Simulation summary

In experiments on bulk AlP (zincblende, F-43m), the smallest direct gap is 3.62 eV (298 K).
Task: estimate the HSE06@PBE result for the zinc-blende AlP(110) surface (film 15.5 angstroms in thickness).
Answer: calculated smallest direct gap 2.417 eV

Task: estimate the PBE result for the Pb₄SnS₂Se₃(112̄0) surface (R3̄m, No. 166) (film 6.5 angstroms in thickness).
Answer: calculated smallest direct gap 0.243 eV

Experiment gives bulk ZnO (P63mc) a band gap of 3.2 eV (bulk).
Q: What does LDA give for the (10-10) surface of wurtzite ZnO (P63mc) (11.2 Å film)?
A: The calculated smallest direct gap is 1.112 eV.

Q: What does PBE0@PBE give for the Cs₂Se₃(100) surface (Cmc2₁, No. 36) (film 12.2 angstroms in thickness)?
A: The calculated smallest direct gap is 2.470 eV.

Task: estimate the LDA result for GeC (P6₃/mmc, No. 194).
Answer: calculated smallest direct gap 0.491 eV

In the lab, bulk BiTeI (P-3m1) shows a band gap of 0.38 eV.
Q: What does PBE0@PBE give for a two-dimensional crystal of BiTeI (P6₃mc, No. 186) (4 monolayers)?
A: The calculated smallest direct gap is 1.775 eV.

As measured, bulk HgS (P3121) has a band gap of 2.1 eV (red form).
Task: estimate the HSE06 result for the wurtzite HgS(101̄0) surface (film 14.7 angstroms in thickness).
Answer: calculated smallest direct gap 1.031 eV

Task: estimate the HSE06@PBE result for the CaLiAs(101̄0) surface (P6̄2m, No. 189) (film 18.6 angstroms in thickness).
Answer: calculated smallest direct gap 1.455 eV

Experimentally, Ga2O3 (C2/m) has a smallest direct gap of 4.9 eV (β, ARPES).
Q: What does HSE06 give for beta-Ga₂O₃?
A: The calculated smallest direct gap is 4.452 eV.

In the lab, Sn3N4 (γ, spinel, Fd-3m) shows a band gap of 1.55 eV.
Task: estimate the r²SCAN result for β-Sn₃N₄.
Answer: calculated smallest direct gap 0.541 eV

Experiment gives bulk BiSI (Pnma) a smallest direct gap of 1.63 eV (room-temperature photoluminescence peak).
Task: estimate the PW91 result for the (010) surface plane of demicheleite-(I) (BiSI) (film 8.3 angstroms in thickness).
Answer: calculated smallest direct gap 2.114 eV

Q: What does PBE give for the ZrGeO₄(010) surface (Cmmm, No. 65) (film 16.9 angstroms in thickness)?
A: The calculated smallest direct gap is 0.993 eV.

Task: estimate the PBE result for the (100) surface of alpha-cristobalite-like CO2 (P41212) (4.1 Å film).
Answer: calculated smallest direct gap 4.753 eV

In the lab, bulk MgTe (β, wurtzite, P63mc) shows a band gap of 3.49 eV (direct).
Task: estimate the PBEsol+D3 result for the (10-10) surface of wurtzite MgTe (P63mc) (11.9 Å film).
Answer: calculated smallest direct gap 2.424 eV

Experiment gives bulk LiGaO2 (Pna21) a band gap of 5.2 eV.
Q: What does HSE06@PBE give for the (110) surface of LiGaO2 (P4/mmm) (6.4 Å film)?
A: The calculated smallest direct gap is 2.402 eV.

When Mg0.5Zn0.5O (alloy, P63mc) is measured, the band gap is 4.5 eV (film).
Q: What does PBE give for the ordered Mg₀.₅Zn₀.₅O(112̄0) surface (R3m, No. 160) (film 9.8 angstroms in thickness)?
A: The calculated smallest direct gap is 1.947 eV.

Q: What does PBE0@PBE give for InGaAsP (P3m1)?
A: The calculated smallest direct gap is 1.362 eV.

Q: What does HSEsol give for WSTe (P6₃mc, No. 186)?
A: The calculated smallest direct gap is 2.004 eV.

Task: estimate the HSE06 result for GeBi₂SeTe₃ (R3m, No. 160) (remark: doubtful: the step to a band edge, which was taken from another method's bands, may not hold here).
Answer: calculated smallest direct gap 0.406 eV

When AgI (wurtzite, P63mc) is measured, the band gap is 2.8 eV (300 K).
Q: What does PBE0@PBE give for rock-salt AgI?
A: The calculated smallest direct gap is 4.291 eV.

Experiment gives bulk Si (phase not stated) a smallest direct gap of 3.4 eV (4.2 K, at the Γ point).
Task: estimate the HSE06@PBE result for the Si(110) surface (C2/m, No. 12) (H-terminated 10.2 Å slab).
Answer: calculated smallest direct gap 2.363 eV

Experiment gives InP (F-43m) a band gap of 1.3 eV (p-type).
Q: What does PBE+D3(BJ) give for the (110) surface of zinc-blende InP (F-43m) (6.3 Å film)?
A: The calculated smallest direct gap is 1.135 eV.

Q: What does WC give for the ordered AlAs₀.₅Sb₀.₅(112̄0) surface (R3m, No. 160) (film 10.4 angstroms in thickness)?
A: The calculated smallest direct gap is 0.939 eV.

Task: estimate the HSE06@PBE result for a sheet of SrPbBr2I2 (C2/m) (1 layer).
Answer: calculated smallest direct gap 3.962 eV

Task: estimate the rev-vdW-DF2 result for WMoTe4 (Pmmn).
Answer: calculated smallest direct gap 0.825 eV

Task: estimate the RPBE+D3 result for BiSb₃Se₂Te₄ (Cm, No. 8) (remark: doubtful: the gap is so narrow that the bands may be crossed or inverted).
Answer: calculated smallest direct gap 0.059 eV

Task: estimate the PBEsol+D3(BJ) result for the ordered Cd₀.₅Hg₀.₅Te(110) surface (Pmc2₁, No. 26) (film 8.0 angstroms in thickness).
Answer: calculated smallest direct gap 1.135 eV

Task: estimate the HSE06 result for ordered Cd₀.₅Zn₀.₅O (R3m, No. 160).
Answer: calculated smallest direct gap 1.358 eV

Q: What does PBEsol give for the ordered InP₀.₈Sb₀.₂(100) surface (I4̄m2, No. 119) (film 4.3 angstroms in thickness)?
A: The calculated smallest direct gap is 1.051 eV.

Experimentally, bulk Ti3O5 (C2/m) has a band gap of 0.14 eV.
Q: What does PBEsol give for the Ti₃O₅(001) surface (Cmcm, No. 63) (film 5.0 angstroms in thickness)?
A: The calculated smallest direct gap is 0.845 eV.

As measured, WSSe (alloy, P63/mmc) has an optical gap of 1.77 eV (1 layer, micro-photoluminescence peak).
Task: estimate the LDA result for a two-dimensional crystal of WSSe (R3m, No. 160) (4 monolayers) (remark: doubtful: the gap is so narrow that the bands may be crossed or inverted).
Answer: calculated smallest direct gap 0.370 eV

Q: What does PBE+D3(BJ) give for a two-dimensional crystal of ordered Sb₂Se₁.₅Te₁.₅ (Cm, No. 8) (2 monolayers)?
A: The calculated smallest direct gap is 0.341 eV.